Simulation summary

Q: What does DFT (PBE) give for ordered InP₀.₅As₀.₂₅Sb₀.₂₅ (R3m, rhombohedral) (+1.6% biaxial strain parallel to (0001))?
A: The strain energy is 4.676 meV atom⁻¹ and the average in-plane normal stress (+ tensile, − compressive) is 1.548 GPa.

Q: What does DFT (PBEsol) give for VNbO₄ (P-4m2, tetragonal) (lattice fixed to that of LuNbO₄)?
A: The magnetic moment is 0.3 μ_B/atom.

Q: What does r2SCAN meta-GGA give for a sheet of ReSeTe (remark: doubtful)?
A: The WF is 3.5 eV.

Q: What does SevenNet-0 (machine-learned potential) give for Li₂PbSiO₄ (Pmmm, orthorhombic) (remark: doubtful: it includes the strain energy of another functional's geometry)?
A: The formation energy is -1.7 eV atom⁻¹.

Q: What does DFT (PBEsol) give for InCuO (Cmme, orthorhombic) (under 5 GPa pressure)?
A: The maximum first-shell In–neighbour separation r_max is 2.292 angstrom and the change in cell volume is -13.29 %.

Task: estimate the DFT-LDA result for ordered Mg₀.₄Zn₀.₆O (Cm, monoclinic) (+0.5% [100] uniaxial strain).
Answer: cell volume per atom 11 A^3/atom

Task: estimate the PET-OMat-S (machine-learned potential) result for Rb5AgTe3 (P-62m).
Answer: second-order elastic constant C11 19.78 GPa, second-order elastic constant C12 19.24 GPa, second-order elastic constant C13 -1.67 GPa, second-order elastic constant C33 16.67 GPa and second-order elastic constant C44 -1.21 GPa

Task: estimate the r²SCAN+rVV10 result for SnGe2C (P3m1).
Answer: cell volume per atom 19 A^3/atom

Q: What does DFT (PBEsol) give for Hf₂Zr₂C₃N (R-3m, rhombohedral)?
A: The cell volume per atom is 12 A^3/atom.

Q: What does DFT (PBEsol) give for MnFePtNi (Pmmm, orthorhombic) (remark: not the ground state)?
A: The magnetic moment is 1.4 μ_B/atom.

Task: estimate the r2SCAN meta-GGA result for ordered Ge₀.₃₇₅Si₀.₆₂₅ (Cmm2, orthorhombic) (+0.8% [010] uniaxial strain).
Answer: cell parameter a 7.799 angstrom, unit cell dimension b 7.870 angstrom, c-axis length 5.502 angstrom, crystal density 3.524 g cm⁻³, mean nearest-neighbour (NN) spacing 2.379 angstrom and shortest Si–neighbor distance in the first coordination shell 2.365 angstrom

Q: What does DFT (PBE) give for Tb4Fe7Sn6 (Im-3m)?
A: The cell volume per atom is 19 A^3/atom.

Task: estimate the rev-vdW-DF2 result for ordered W₀.₅Mo₀.₅Se₀.₇₅Te₁.₂₅ (P3m1, trigonal) ([1-100], [0001] shear strain component = +1.12%).
Answer: mean nearest-neighbour (NN) spacing 2.643 angstrom, shortest Te–neighbor distance in the first coordination shell 2.720 angstrom and maximum first-shell Te–neighbour separation r_max 2.733 angstrom

Q: What does MACE-MPA-0 (machine-learned potential) give for rutile hafnium oxide?
A: The formation energy is -3.7 eV atom⁻¹.
In experiments on HfO2 (phase not stated), the formation enthalpy is -1110 kJ/mol.

Q: What does SevenNet-l3i5 (machine-learned potential) give for LiPd (R-3m, rhombohedral)?
A: The cell volume per atom is 14 A^3/atom.
In the lab, LiPd (P-6m2) shows a volume of 13.70 Å³/atom (diffraction).

Task: estimate the r2SCAN meta-GGA result for strontium nickel molybdate (I4/m, tetragonal) (remark: not the ground state).
Answer: cell volume per atom 12 A^3/atom
Measurements on it find a volume of 12.16 Å³/atom (diffraction).

Task: estimate the MACE-MPA-0 (machine-learned potential) result for SrNi2As2 (I4/mmm) (+2.4% biaxial strain in the (001) plane).
Answer: cell volume per atom 18 A^3/atom

Task: estimate the r2SCAN meta-GGA result for HgTe (P3221) (+2% biaxial strain in the (0001) plane).
Answer: electron effective mass m* 0.46 m₀
As measured, unstrained HgTe (phase not stated) has an electron mass of 0.031 m_e (4.4 K, Γ8 band, interband magnetoabsorption).

Task: estimate the PET-OMAD-S (machine-learned potential) result for HfWN₂ (P-6m2, hexagonal).
Answer: minimum optical phonon frequency ω_min at the Γ point (imaginary modes negative) 109.5 cm⁻¹

Task: estimate the DFT (PBE) result for ordered Si₀.₅Ge₀.₅ (Pm, monoclinic) (-0.8% [010] uniaxial strain) (remark: doubtful: the gap is so narrow that the bands may be inverted).
Answer: orientationally averaged effective hole mass (harmonic average) 0.141 m₀

Q: What does DFT (PBEsol) give for BaNi₂PAs (I4mm, tetragonal)?
A: The density of states N(E) averaged over approximately EF ± 0.2 eV is 0.739 states/eV per atom.

Q: What does DFT (PBE) give for tungsten dinitride (P6₃/mmc, hexagonal) (+1.2% [0001] uniaxial strain)?
A: The static dielectric constant ε0 is 14.

Q: What does DFT (PBE) give for high quartz (silica) (-1.2% [1-100] uniaxial strain)?
A: The cell parameter a is 5.063 angstrom, the c-axis length is 5.623 angstrom, the crystal density is 2.382 g cm⁻³, the mean nearest-neighbour (NN) spacing is 1.621 angstrom, the shortest O–neighbor distance in the first coordination shell is 1.621 angstrom and the maximum first-shell O–neighbour separation r_max is 1.623 angstrom.
Experimentally, unstrained SiO2 (high quartz (hexagonal, called α in source), P6222) has a density of 2.533 g/cm³ (high-temperature form). Experimentally, unstrained SiO2 (high-quartz, P6422) has a = 5.02, c = 5.48 Å (high-temperature form).

Task: estimate the r2SCAN meta-GGA result for cubic cesium lead fluoride (+2% biaxial strain parallel to (001), zero out-of-plane strain).
Answer: strain energy 5.477 meV atom⁻¹ and average in-plane normal stress (+ tensile, − compressive) 2.231 GPa